{"compound": "ZnGa2GeO6", "space_group": "P-3m1", "method": "BEEF-vdW", "volume [Å³/atom]": 12.1}
{"compound": "KInO2", "space_group": "#194", "system": "(11-20) in-plane biaxial strain of -1%", "method": "r²SCAN", "remark": "without LO-TO splitting", "highest zone-center phonon frequency [cm-1]": 521}
{"compound": "τ-MnAl", "space_group": "P4/mmm", "method": "HSE", "remark": "doubtful; without LO-TO splitting", "highest zone-center phonon frequency [cm-1]": 267}
{"compound": "BeS", "space_group": "#136", "method": "mBJ", "calculated band gap [eV]": 4.51, "measured": "BeS (F-43m): band gap 5.5 eV"}
{"compound": "Al3B2P5", "space_group": "#160", "method": "GGA-PBEsol", "volume [Å³/atom]": 16.8}
{"compound": "2H-Si", "system": "(10-10) in-plane biaxial strain of +3%", "method": "GFN1-xTB (tight binding)", "calculated band gap [eV]": 0.24, "measured": "unstrained Si (4-layer polytype, P63/mmc): band gap 1.2 eV (optical transmission)"}
{"compound": "HfRhNiCu", "space_group": "#47", "system": "(001) in-plane biaxial strain of +1.6%", "method": "r²SCAN", "density of states within about 0.2 eV of the Fermi level [states/eV per atom]": 0.253, "mean Fermi velocity [10⁵ m/s]": 3.314, "mean in-plane stress, positive in tension [GPa]": 4.466}
{"compound": "CaYZn2Ga4", "space_group": "#38", "system": "using the CaYAu2Ga4 cell parameters", "method": "HISS", "density of states within about 0.2 eV of the Fermi level [states/eV per atom]": 0.261}
{"compound": "SnO2", "space_group": "#12", "method": "HSE", "calculated band gap [eV]": 2.87, "measured": "SnO2 (P42/mnm): band gap 3.7 eV (n-type)"}
{"compound": "LaLu3N2Se2F2", "space_group": "#8", "system": "(010) in-plane biaxial strain of -0.5%", "method": "r²SCAN", "volume [Å³/atom]": 18.8}
{"compound": "Cs2Y2S3Te", "space_group": "P3m1", "system": "-3% biaxial strain in the (0001) plane", "method": "GGA-PBEsol", "remark": "doubtful", "mean electronic relative permittivity": 6.380, "long-wavelength refractive index (mean over directions)": 2.526}
{"compound": "L21 MnPd2In", "system": "(001) in-plane biaxial strain of -0.75%", "method": "r²SCAN", "density of states within about 0.2 eV of the Fermi level [states/eV per atom]": 0.410, "mean Fermi velocity [10⁵ m/s]": 8.552, "spin polarisation near the Fermi level [%]": -17.48, "largest spin moment on one atom [μB]": 4.308, "energy relative to the unstrained cell [meV/atom]": 0.075, "mean in-plane stress, positive in tension [GPa]": -0.215, "measured": "unstrained MnPd2In (cubic, Fm-3m): ordered moment 4.3 μB (for Mn, 4.2 K)"}
{"compound": "InAl2P3", "space_group": "#156", "system": "(0001) in-plane biaxial strain of -0.5%", "method": "r²SCAN", "lattice constant a [Å]": 3.947, "lattice constant c [Å]": 9.767, "density [g/cm³]": 3.297, "mean distance to the nearest neighbour [Å]": 2.388, "shortest distance from Al to its first shell of neighbours [Å]": 2.350, "longest distance from Al to its first shell of neighbours [Å]": 2.400}
{"compound": "Rb2AuCuSe2", "space_group": "C2/m", "system": "on the lattice of Rb2AuCuTe2", "method": "r²SCAN", "remark": "without LO-TO splitting", "highest zone-center phonon frequency [cm-1]": 297}
{"compound": "LaCoAl5", "space_group": "P4/mmm", "system": "at 1.5 GPa", "method": "HSE", "density of states within about 0.2 eV of the Fermi level [states/eV per atom]": 0.211}
{"compound": "Mg3HfTi2Zr3Pd3", "space_group": "#35", "method": "r²SCAN", "mean distance from Ti to its 13 nearest neighbours [Å]": 2.986}
{"compound": "GeSn2", "space_group": "#156", "system": "+1.5% [0001] uniaxial strain", "method": "SevenNet-0 (machine-learned potential)", "volume [Å³/atom]": 32.5}
{"compound": "antiperovskite Cu3ZnN", "method": "HSE03", "density of states within about 0.2 eV of the Fermi level [states/eV per atom]": 0.314}
{"compound": "Ca2NiP", "space_group": "Amm2", "method": "mBEEF", "density of states within about 0.2 eV of the Fermi level [states/eV per atom]": 0.693, "mean Fermi velocity [10⁵ m/s]": 2.448}
{"compound": "GaSiO3", "space_group": "#162", "method": "r²SCAN", "remark": "doubtful", "hole mass (harmonic mean over directions) [m_e]": 1.117}
{"compound": "Bi3SbO2Se4", "space_group": "#8", "method": "r²SCAN", "mean distance from Bi to its nearest neighbour [Å]": 2.298, "mean distance from Sb to its nearest neighbour [Å]": 2.002}
{"compound": "FeCo2Pt6Ni3", "space_group": "#12", "method": "r²SCAN", "density of states within about 0.4 eV of the Fermi level [states/eV per atom]": 0.732, "spin polarisation near the Fermi level [%]": -56.75, "largest spin moment on one atom [μB]": 3.465, "energy of mixing from FePt2Ni and CoPt2Ni in the P4/mmm structure [meV/atom]": 4.848}
{"compound": "BaZnGa", "space_group": "#194", "system": "using the SrZnGa cell parameters", "method": "HSE", "remark": "doubtful: it relaxed to a cell whose proportions differ from the given one's by over 8%", "calculated band gap [eV]": 0.00}
{"compound": "Ti4RuIrSi4", "space_group": "#12", "method": "HSE", "bulk modulus [GPa]": 196}